Calculated properties

ordered Mg$_{0.4}$Cd$_{0.2}$Zn$_{0.4}$Se (Imm2) / r2SCAN+rVV10 / volume: 25.0 Å³ per atom
Ir$_4$B$_3$ (Immm) / DFT (r2SCAN) / volume: 11.7 Å³ per atom
CuNbF$_8$ (P$\bar{1}$) / r2SCAN+rVV10 / volume: 12.8 Å³ per atom
Ta$_3$W$_2$Au$_2$ (I4/mmm) / DFT (r2SCAN) / volume: 17.1 Å³ per atom
BaMg4Te5 (P213) / r2SCAN+rVV10 / volume: 34.8 Å³ per atom
GeSe (Cmcm) / r2SCAN+D4 / volume: 26.5 Å³ per atom [experiment: GeSe (Pnma): volume = 22.57 Å³/atom (diffraction)]
ordered Sr$_{0.5}$Ca$_{0.5}$HfO$_3$ (Pmn2$_1$) / r2SCAN+rVV10 / volume: 13.1 Å³ per atom
Zr$_5$CTe$_3$ (P2$_1$/m), without spin polarization / DFT (r2SCAN) / volume: 23.4 Å³ per atom